DFT results

According to r²SCAN, harmonic, As1 Cu3 (space group Pm3̄m) has a frequency of the lowest-lying optic mode at the Brillouin-zone centre (r²SCAN, imaginary taken as negative) of 116 cm⁻¹, a max. phonon frequency at q = 0 (r2SCAN, without NAC) of 196 cm⁻¹, a r2SCAN frequency of the softest cell-doubling mode (imaginary shown as negative) of 78 cm⁻¹, a softest unstable phonon frequency calculated with the r2SCAN functional (negative, or 0 if there is none) of 0 cm⁻¹, a r²SCAN maximum phonon frequency ω_max of 213 cm⁻¹ and a first moment of the normalized r2SCAN phonon density of states of 131 cm⁻¹.
At the harmonic phonons (r²SCAN+rVV10, with PBEsol+U's Born charges) level, Ba1 Bi2 O24 Ru8 (space group Cm) shows a frequency of the lowest-lying optic mode at the Brillouin-zone centre (r²SCAN, imaginary taken as negative) of 25 cm⁻¹, a max. phonon frequency at q = 0 (r2SCAN, without NAC) of 679 cm⁻¹, a r2SCAN frequency of the softest cell-doubling mode (imaginary shown as negative) of 12 cm⁻¹, a softest unstable phonon frequency calculated with the r2SCAN functional (negative, or 0 if there is none) of 0 cm⁻¹, a r²SCAN maximum phonon frequency ω_max of 698 cm⁻¹ and a first moment of the normalized r2SCAN phonon density of states of 363 cm⁻¹.
According to r²SCAN, harmonic, Sr3Al2Si3O12 (space group Ia-3d) has a frequency of the lowest-lying optic mode at the Brillouin-zone centre (r²SCAN, imaginary taken as negative) of 104 cm⁻¹, a max. phonon frequency at q = 0 (r2SCAN, without NAC) of 968 cm⁻¹, a r2SCAN frequency of the softest cell-doubling mode (imaginary shown as negative) of 99 cm⁻¹, a softest unstable phonon frequency calculated with the r2SCAN functional (negative, or 0 if there is none) of 0 cm⁻¹, a r²SCAN maximum phonon frequency ω_max of 970 cm⁻¹ and a first moment of the normalized r2SCAN phonon density of states of 451 cm⁻¹.
Experiment gives RbI (Fm-3m) a highest zone-centre phonon of 76 cm⁻¹ (film, far-infrared transmission). At the r²SCAN+rVV10, harmonic level, B2 RbI shows a frequency of the lowest-lying optic mode at the Brillouin-zone centre (r²SCAN, imaginary taken as negative) of 71 cm⁻¹, a max. phonon frequency at q = 0 (r2SCAN, without NAC) of 71 cm⁻¹, a r2SCAN frequency of the softest cell-doubling mode (imaginary shown as negative) of 39 cm⁻¹, a softest unstable phonon frequency calculated with the r2SCAN functional (negative, or 0 if there is none) of 0 cm⁻¹, a r²SCAN maximum phonon frequency ω_max of 103 cm⁻¹ and a first moment of the normalized r2SCAN phonon density of states of 61 cm⁻¹.
According to r²SCAN, harmonic, Al4 Fe4 Mn1 Ni1 (space group R3m) has a frequency of the lowest-lying optic mode at the Brillouin-zone centre (r²SCAN, imaginary taken as negative) of 95 cm⁻¹, a max. phonon frequency at q = 0 (r2SCAN, without NAC) of 361 cm⁻¹, a r2SCAN frequency of the softest cell-doubling mode (imaginary shown as negative) of 27 cm⁻¹ and a r²SCAN maximum phonon frequency ω_max of 375 cm⁻¹.
According to r²SCAN, harmonic, H8 N4 Th5 (space group R3̄m) has a frequency of the lowest-lying optic mode at the Brillouin-zone centre (r²SCAN, imaginary taken as negative) of -809 cm⁻¹, a max. phonon frequency at q = 0 (r2SCAN, without NAC) of 1229 cm⁻¹, a r2SCAN frequency of the softest cell-doubling mode (imaginary shown as negative) of -808 cm⁻¹, a softest unstable phonon frequency calculated with the r2SCAN functional (negative, or 0 if there is none) of -809 cm⁻¹ and a r²SCAN maximum phonon frequency ω_max of 1229 cm⁻¹.
According to r²SCAN, harmonic, Ti2Si (space group I4/mcm) has a frequency of the lowest-lying optic mode at the Brillouin-zone centre (r²SCAN, imaginary taken as negative) of 167 cm⁻¹, a max. phonon frequency at q = 0 (r2SCAN, without NAC) of 453 cm⁻¹, a r2SCAN frequency of the softest cell-doubling mode (imaginary shown as negative) of 118 cm⁻¹, a softest unstable phonon frequency calculated with the r2SCAN functional (negative, or 0 if there is none) of 0 cm⁻¹, a r²SCAN maximum phonon frequency ω_max of 453 cm⁻¹ and a first moment of the normalized r2SCAN phonon density of states of 269 cm⁻¹.
According to r²SCAN, harmonic, Ba3 F1 Hf1 O8 Sc1 Zr1 (space group P4mm) has a frequency of the lowest-lying optic mode at the Brillouin-zone centre (r²SCAN, imaginary taken as negative) of 69 cm⁻¹, a max. phonon frequency at q = 0 (r2SCAN, without NAC) of 752 cm⁻¹, a r2SCAN frequency of the softest cell-doubling mode (imaginary shown as negative) of 40 cm⁻¹, a softest unstable phonon frequency calculated with the r2SCAN functional (negative, or 0 if there is none) of 0 cm⁻¹, a r²SCAN maximum phonon frequency ω_max of 811 cm⁻¹ and a first moment of the normalized r2SCAN phonon density of states of 279 cm⁻¹.
At the harmonic phonons (r²SCAN+rVV10, with PBEsol+U's Born charges) level, CaZn2MnN16H32Cl8 (space group P2/m) shows a frequency of the lowest-lying optic mode at the Brillouin-zone centre (r²SCAN, imaginary taken as negative) of 17 cm⁻¹, a max. phonon frequency at q = 0 (r2SCAN, without NAC) of 3483 cm⁻¹, a r2SCAN frequency of the softest cell-doubling mode (imaginary shown as negative) of -4 cm⁻¹ and a r²SCAN maximum phonon frequency ω_max of 3487 cm⁻¹.
At the r²SCAN, harmonic level, Ca5Pt3 (space group P63/mcm) shows a frequency of the lowest-lying optic mode at the Brillouin-zone centre (r²SCAN, imaginary taken as negative) of -20 cm⁻¹, a max. phonon frequency at q = 0 (r2SCAN, without NAC) of 285 cm⁻¹, a r2SCAN frequency of the softest cell-doubling mode (imaginary shown as negative) of -18 cm⁻¹, a softest unstable phonon frequency calculated with the r2SCAN functional (negative, or 0 if there is none) of -20 cm⁻¹ and a r²SCAN maximum phonon frequency ω_max of 285 cm⁻¹.
According to r²SCAN+rVV10, harmonic, Ca1 H6 N2 O6 P2 (space group P3̄) has a frequency of the lowest-lying optic mode at the Brillouin-zone centre (r²SCAN, imaginary taken as negative) of 93 cm⁻¹, a max. phonon frequency at q = 0 (r2SCAN, without NAC) of 3081 cm⁻¹, a r2SCAN frequency of the softest cell-doubling mode (imaginary shown as negative) of 81 cm⁻¹, a softest unstable phonon frequency calculated with the r2SCAN functional (negative, or 0 if there is none) of 0 cm⁻¹, a r²SCAN maximum phonon frequency ω_max of 3131 cm⁻¹ and a first moment of the normalized r2SCAN phonon density of states of 954 cm⁻¹.
At the r²SCAN, harmonic level, HgIr2Se4 (space group Fd-3m) shows a frequency of the lowest-lying optic mode at the Brillouin-zone centre (r²SCAN, imaginary taken as negative) of 56 cm⁻¹, a max. phonon frequency at q = 0 (r2SCAN, without NAC) of 255 cm⁻¹, a r2SCAN frequency of the softest cell-doubling mode (imaginary shown as negative) of 39 cm⁻¹, a softest unstable phonon frequency calculated with the r2SCAN functional (negative, or 0 if there is none) of 0 cm⁻¹, a r²SCAN maximum phonon frequency ω_max of 256 cm⁻¹ and a first moment of the normalized r2SCAN phonon density of states of 163 cm⁻¹.
At the r²SCAN, harmonic level, Lu2 O6 U1 (space group P4₂/mnm) shows a frequency of the lowest-lying optic mode at the Brillouin-zone centre (r²SCAN, imaginary taken as negative) of 70 cm⁻¹, a max. phonon frequency at q = 0 (r2SCAN, without NAC) of 744 cm⁻¹, a r2SCAN frequency of the softest cell-doubling mode (imaginary shown as negative) of 41 cm⁻¹, a softest unstable phonon frequency calculated with the r2SCAN functional (negative, or 0 if there is none) of 0 cm⁻¹, a r²SCAN maximum phonon frequency ω_max of 744 cm⁻¹ and a first moment of the normalized r2SCAN phonon density of states of 311 cm⁻¹.
According to r²SCAN, harmonic, Ca3 O6 Te1 (space group Ia3̄) has a frequency of the lowest-lying optic mode at the Brillouin-zone centre (r²SCAN, imaginary taken as negative) of 123 cm⁻¹, a max. phonon frequency at q = 0 (r2SCAN, without NAC) of 690 cm⁻¹, a r2SCAN frequency of the softest cell-doubling mode (imaginary shown as negative) of 81 cm⁻¹, a softest unstable phonon frequency calculated with the r2SCAN functional (negative, or 0 if there is none) of 0 cm⁻¹, a r²SCAN maximum phonon frequency ω_max of 698 cm⁻¹ and a first moment of the normalized r2SCAN phonon density of states of 354 cm⁻¹.
At the r²SCAN, harmonic level, Sb2 Zr1 (space group I4/mcm) shows a frequency of the lowest-lying optic mode at the Brillouin-zone centre (r²SCAN, imaginary taken as negative) of 53 cm⁻¹, a max. phonon frequency at q = 0 (r2SCAN, without NAC) of 246 cm⁻¹, a r2SCAN frequency of the softest cell-doubling mode (imaginary shown as negative) of 60 cm⁻¹, a softest unstable phonon frequency calculated with the r2SCAN functional (negative, or 0 if there is none) of 0 cm⁻¹, a r²SCAN maximum phonon frequency ω_max of 246 cm⁻¹ and a first moment of the normalized r2SCAN phonon density of states of 135 cm⁻¹.
According to r²SCAN+rVV10, harmonic, Ge2 Sr5 Te2 (space group Cmce) has a frequency of the lowest-lying optic mode at the Brillouin-zone centre (r²SCAN, imaginary taken as negative) of 54 cm⁻¹, a max. phonon frequency at q = 0 (r2SCAN, without NAC) of 173 cm⁻¹, a r2SCAN frequency of the softest cell-doubling mode (imaginary shown as negative) of 27 cm⁻¹, a softest unstable phonon frequency calculated with the r2SCAN functional (negative, or 0 if there is none) of 0 cm⁻¹, a r²SCAN maximum phonon frequency ω_max of 174 cm⁻¹ and a first moment of the normalized r2SCAN phonon density of states of 107 cm⁻¹.
At the r²SCAN, harmonic level, Ru4 Si3 Zn2 (space group I4/mmm) shows a frequency of the lowest-lying optic mode at the Brillouin-zone centre (r²SCAN, imaginary taken as negative) of 37 cm⁻¹, a max. phonon frequency at q = 0 (r2SCAN, without NAC) of 437 cm⁻¹, a r2SCAN frequency of the softest cell-doubling mode (imaginary shown as negative) of -48 cm⁻¹, a softest unstable phonon frequency calculated with the r2SCAN functional (negative, or 0 if there is none) of -48 cm⁻¹ and a r²SCAN maximum phonon frequency ω_max of 440 cm⁻¹.
At the r²SCAN+rVV10, harmonic level, CsSi3P2 (space group C2/m) shows a frequency of the lowest-lying optic mode at the Brillouin-zone centre (r²SCAN, imaginary taken as negative) of -1 cm⁻¹, a max. phonon frequency at q = 0 (r2SCAN, without NAC) of 532 cm⁻¹, a r2SCAN frequency of the softest cell-doubling mode (imaginary shown as negative) of 1 cm⁻¹ and a r²SCAN maximum phonon frequency ω_max of 532 cm⁻¹.
According to r²SCAN, harmonic, Ge2 Si13 Ti33 (space group I422) has a frequency of the lowest-lying optic mode at the Brillouin-zone centre (r²SCAN, imaginary taken as negative) of 68 cm⁻¹, a max. phonon frequency at q = 0 (r2SCAN, without NAC) of 452 cm⁻¹, a r2SCAN frequency of the softest cell-doubling mode (imaginary shown as negative) of 51 cm⁻¹, a softest unstable phonon frequency calculated with the r2SCAN functional (negative, or 0 if there is none) of 0 cm⁻¹, a r²SCAN maximum phonon frequency ω_max of 452 cm⁻¹ and a first moment of the normalized r2SCAN phonon density of states of 253 cm⁻¹.
According to r²SCAN, harmonic, A15 Ta has a frequency of the lowest-lying optic mode at the Brillouin-zone centre (r²SCAN, imaginary taken as negative) of 18 cm⁻¹, a max. phonon frequency at q = 0 (r2SCAN, without NAC) of 229 cm⁻¹, a r2SCAN frequency of the softest cell-doubling mode (imaginary shown as negative) of 39 cm⁻¹, a softest unstable phonon frequency calculated with the r2SCAN functional (negative, or 0 if there is none) of 0 cm⁻¹, a r²SCAN maximum phonon frequency ω_max of 229 cm⁻¹ and a first moment of the normalized r2SCAN phonon density of states of 123 cm⁻¹.
According to r²SCAN, harmonic, Ni2 Pt1 V2 (space group Immm) has a frequency of the lowest-lying optic mode at the Brillouin-zone centre (r²SCAN, imaginary taken as negative) of 100 cm⁻¹, a max. phonon frequency at q = 0 (r2SCAN, without NAC) of 274 cm⁻¹, a r2SCAN frequency of the softest cell-doubling mode (imaginary shown as negative) of 45 cm⁻¹, a softest unstable phonon frequency calculated with the r2SCAN functional (negative, or 0 if there is none) of 0 cm⁻¹, a r²SCAN maximum phonon frequency ω_max of 293 cm⁻¹ and a first moment of the normalized r2SCAN phonon density of states of 187 cm⁻¹.
At the r²SCAN, harmonic level, BaTaO3 (space group Pm-3m) shows a frequency of the lowest-lying optic mode at the Brillouin-zone centre (r²SCAN, imaginary taken as negative) of 124 cm⁻¹, a max. phonon frequency at q = 0 (r2SCAN, without NAC) of 552 cm⁻¹, a r2SCAN frequency of the softest cell-doubling mode (imaginary shown as negative) of 93 cm⁻¹, a softest unstable phonon frequency calculated with the r2SCAN functional (negative, or 0 if there is none) of 0 cm⁻¹, a r²SCAN maximum phonon frequency ω_max of 707 cm⁻¹ and a first moment of the normalized r2SCAN phonon density of states of 306 cm⁻¹.
At the r²SCAN, harmonic level, Au5 Na1 (space group P6/mmm) shows a frequency of the lowest-lying optic mode at the Brillouin-zone centre (r²SCAN, imaginary taken as negative) of 42 cm⁻¹, a max. phonon frequency at q = 0 (r2SCAN, without NAC) of 188 cm⁻¹, a r2SCAN frequency of the softest cell-doubling mode (imaginary shown as negative) of 21 cm⁻¹, a softest unstable phonon frequency calculated with the r2SCAN functional (negative, or 0 if there is none) of 0 cm⁻¹, a r²SCAN maximum phonon frequency ω_max of 205 cm⁻¹ and a first moment of the normalized r2SCAN phonon density of states of 92 cm⁻¹.
According to r²SCAN, harmonic, C6 Ti1 V5 (space group C2/m) has a frequency of the lowest-lying optic mode at the Brillouin-zone centre (r²SCAN, imaginary taken as negative) of 136 cm⁻¹, a max. phonon frequency at q = 0 (r2SCAN, without NAC) of 743 cm⁻¹, a r2SCAN frequency of the softest cell-doubling mode (imaginary shown as negative) of 117 cm⁻¹, a softest unstable phonon frequency calculated with the r2SCAN functional (negative, or 0 if there is none) of 0 cm⁻¹, a r²SCAN maximum phonon frequency ω_max of 744 cm⁻¹ and a first moment of the normalized r2SCAN phonon density of states of 429 cm⁻¹.
According to r²SCAN, harmonic, Al3 Mg1 Zr12 (space group Im3̄m) has a frequency of the lowest-lying optic mode at the Brillouin-zone centre (r²SCAN, imaginary taken as negative) of 100 cm⁻¹, a max. phonon frequency at q = 0 (r2SCAN, without NAC) of 269 cm⁻¹, a r2SCAN frequency of the softest cell-doubling mode (imaginary shown as negative) of 29 cm⁻¹, a softest unstable phonon frequency calculated with the r2SCAN functional (negative, or 0 if there is none) of 0 cm⁻¹, a r²SCAN maximum phonon frequency ω_max of 269 cm⁻¹ and a first moment of the normalized r2SCAN phonon density of states of 168 cm⁻¹.
According to r²SCAN+rVV10, harmonic, ordered Cd₀.₅Zn₀.₅Te (space group R3m) has a frequency of the lowest-lying optic mode at the Brillouin-zone centre (r²SCAN, imaginary taken as negative) of 33 cm⁻¹, a max. phonon frequency at q = 0 (r2SCAN, without NAC) of 176 cm⁻¹, a r2SCAN frequency of the softest cell-doubling mode (imaginary shown as negative) of 25 cm⁻¹, a softest unstable phonon frequency calculated with the r2SCAN functional (negative, or 0 if there is none) of 0 cm⁻¹, a r²SCAN maximum phonon frequency ω_max of 195 cm⁻¹ and a first moment of the normalized r2SCAN phonon density of states of 113 cm⁻¹.
According to r²SCAN, harmonic, C6 Cs1 (space group P6/mmm) has a frequency of the lowest-lying optic mode at the Brillouin-zone centre (r²SCAN, imaginary taken as negative) of 53 cm⁻¹, a max. phonon frequency at q = 0 (r2SCAN, without NAC) of 1396 cm⁻¹, a r2SCAN frequency of the softest cell-doubling mode (imaginary shown as negative) of 17 cm⁻¹, a softest unstable phonon frequency calculated with the r2SCAN functional (negative, or 0 if there is none) of 0 cm⁻¹, a r²SCAN maximum phonon frequency ω_max of 1503 cm⁻¹ and a first moment of the normalized r2SCAN phonon density of states of 763 cm⁻¹.
At the r²SCAN, harmonic level, N7 Ti5 (space group P4/mmm) shows a frequency of the lowest-lying optic mode at the Brillouin-zone centre (r²SCAN, imaginary taken as negative) of 99 cm⁻¹, a max. phonon frequency at q = 0 (r2SCAN, without NAC) of 2100 cm⁻¹, a r2SCAN frequency of the softest cell-doubling mode (imaginary shown as negative) of 30 cm⁻¹, a softest unstable phonon frequency calculated with the r2SCAN functional (negative, or 0 if there is none) of 0 cm⁻¹, a r²SCAN maximum phonon frequency ω_max of 2102 cm⁻¹ and a first moment of the normalized r2SCAN phonon density of states of 419 cm⁻¹.
At the r²SCAN, harmonic level, K2BiPaO6 (space group P4/mmm) shows a frequency of the lowest-lying optic mode at the Brillouin-zone centre (r²SCAN, imaginary taken as negative) of 62 cm⁻¹, a max. phonon frequency at q = 0 (r2SCAN, without NAC) of 706 cm⁻¹, a r2SCAN frequency of the softest cell-doubling mode (imaginary shown as negative) of -33 cm⁻¹, a softest unstable phonon frequency calculated with the r2SCAN functional (negative, or 0 if there is none) of -33 cm⁻¹ and a r²SCAN maximum phonon frequency ω_max of 800 cm⁻¹.
According to r²SCAN, harmonic, Ni2Si (space group P-62m) has a frequency of the lowest-lying optic mode at the Brillouin-zone centre (r²SCAN, imaginary taken as negative) of 150 cm⁻¹, a max. phonon frequency at q = 0 (r2SCAN, without NAC) of 412 cm⁻¹, a r2SCAN frequency of the softest cell-doubling mode (imaginary shown as negative) of 91 cm⁻¹, a softest unstable phonon frequency calculated with the r2SCAN functional (negative, or 0 if there is none) of 0 cm⁻¹, a r²SCAN maximum phonon frequency ω_max of 429 cm⁻¹ and a first moment of the normalized r2SCAN phonon density of states of 242 cm⁻¹.
At the r²SCAN, harmonic level, Cs1 Cu1 Se3 Zr1 (space group Cmcm) shows a frequency of the lowest-lying optic mode at the Brillouin-zone centre (r²SCAN, imaginary taken as negative) of 17 cm⁻¹, a max. phonon frequency at q = 0 (r2SCAN, without NAC) of 230 cm⁻¹, a r2SCAN frequency of the softest cell-doubling mode (imaginary shown as negative) of 1 cm⁻¹, a softest unstable phonon frequency calculated with the r2SCAN functional (negative, or 0 if there is none) of 0 cm⁻¹, a r²SCAN maximum phonon frequency ω_max of 245 cm⁻¹ and a first moment of the normalized r2SCAN phonon density of states of 125 cm⁻¹.
According to r²SCAN, harmonic, Mg5 O15 Ta4 (space group P1) has a frequency of the lowest-lying optic mode at the Brillouin-zone centre (r²SCAN, imaginary taken as negative) of 81 cm⁻¹, a max. phonon frequency at q = 0 (r2SCAN, without NAC) of 865 cm⁻¹, a r2SCAN frequency of the softest cell-doubling mode (imaginary shown as negative) of 41 cm⁻¹, a softest unstable phonon frequency calculated with the r2SCAN functional (negative, or 0 if there is none) of 0 cm⁻¹, a r²SCAN maximum phonon frequency ω_max of 866 cm⁻¹ and a first moment of the normalized r2SCAN phonon density of states of 390 cm⁻¹.